When cubic trimagnesium diphosphide is calculated with r2SCAN meta-GGA, the density ρ is 2.07 g cm⁻³, the energy relative to the most stable decomposition products is -212 meV atom⁻¹ and the E_coh is 3.20 eV per atom. Experiment gives it a density of 2.06 g/cm³ (cubic, anti-Mn2O3 type).

We ran r2SCAN meta-GGA on PZT 75/25 (Pb4Zr3TiO12) (I4mm) and found that its formation enthalpy is -2.65 eV per atom.

We ran DFT (PBEsol) on tungsten silicide (WSi2) (C222) and found that its average volume per atom is 13.3 Å3/atom. In experiments on WSi2 (I4/mmm), the volume is 13.48 Å³/atom (diffraction).

When Mg3Ta6O11 (P-3m1) is calculated with r2SCAN meta-GGA, the density ρ is 9.38 g cm⁻³, the energy relative to the most stable decomposition products is 6 meV atom⁻¹ and the E_coh is 6.89 eV per atom.

We ran r2SCAN meta-GGA on Sr2PtInGaAs3 (01-11) (P3m1) and found that its specific surface energy is 0.80 J m⁻².

When Cu3S4 (Fd-3m) is calculated with r2SCAN meta-GGA, the average volume per atom is 16.4 Å3/atom.

We ran r2SCAN meta-GGA on Mg17Cd22Sb5N6 (P4/mmm) and found that its density ρ is 6.44 g cm⁻³, its energy relative to the most stable decomposition products is 44 meV atom⁻¹, its E_coh is 2.27 eV per atom and its electronic density of states at the Fermi level N(EF) is 0.14 per eV per atom.

We ran DFT (PBEsol) on CsYZnS3 (Cmcm) and found that its formation enthalpy is -1.57 eV per atom.

We ran r2SCAN meta-GGA on Ti2B2N (R-3m) (spin-orbit: if heavy) and found that its minimum over directions of the phonon-limited resistivity ρ at 300 K (r2SCAN, with SOC correction if any) is 13.12 micro-ohm cm, its resistivity along the most resistive direction divided by that along the least resistive (r²SCAN, any spin-orbit correction included) is 1.53, its phonon-limited resistivity at 77 K from the Ziman formula (r2SCAN, including any spin-orbit correction) is 0.87 micro-ohm cm, its temperature coefficient of the phonon-limited resistivity at 300 K (r2SCAN, with any spin-orbit correction) is 0.474 % per K, its electron mean free time in the Drude model at 300 K is 8.6 fs and its ħω_p (r²SCAN) is 5.76 eV.

When CuAu-ordered GaAlN2 (P-4m2) is calculated with r2SCAN meta-GGA, the electronic contribution to the dielectric constant from r2SCAN is 4.80. When Al0.5Ga0.5N (alloy, P63mc) is measured, the electronic permittivity is 4.4 (film, in the basal plane, infrared ellipsometry).

When NiAs-type BaO (P63/mmc) (carriers: electrons) is calculated with full matrix elements in PBEsol, on HSE06's bands, the μe from full e–ph matrix elements is 37 cm²/Vs.

When Ag2ZnTiSe4 (I-42m) (temperature: 600, bands: hse06, carriers: holes, doping: 19) is calculated with r2SCAN's bands fitted to HSE06's (with spin-orbit coupling), the Eg of the adopted band structure in HSE06 with spin-orbit interaction is 1.37 eV.

When the (001) surface of AsTeSe4 (C2/m) is calculated with r2SCAN+D4, the specific surface energy is 0.20 J m⁻².

We ran r2SCAN meta-GGA on Nb5MoNiCuB6 (Cm) and found that its magnetic moment is 0.00 μ_B/atom.

We ran r2SCAN+U on CuPdO2 (Pmna) and found that its density ρ is 7.23 g cm⁻³ and its energy relative to the most stable decomposition products is -38 meV atom⁻¹.

When L12 FePd3 is calculated with r2SCAN meta-GGA, the maximum local moment m_max is 3.57 Bohr magnetons, the magnetization is 0.90 T, the Fermi-level spin polarization magnitude is 48 % and the energy of the lowest non-ferromagnetic order relative to the ferromagnetic state is 87 meV per magnetic atom. Experiment gives it an ordered moment of 2.7 μB (Cu3Au type, for Fe) and a saturation moment per atom of 1.147 μB (experimental moment per unit cell).